Calculated properties

GGA-PBE predicts that ScFeGe [P31m] has a density of states within about 0.4 eV of the Fermi level of 0.945 states/eV per atom, a spin polarisation near the Fermi level of -43.92 % and a largest spin moment on one atom of 1.973 μB. Experimentally, ScFeGe (P-62m) has an ordered moment of 0.53 μB (for Fe, at 4 K, by neutron diffraction, on a single crystal).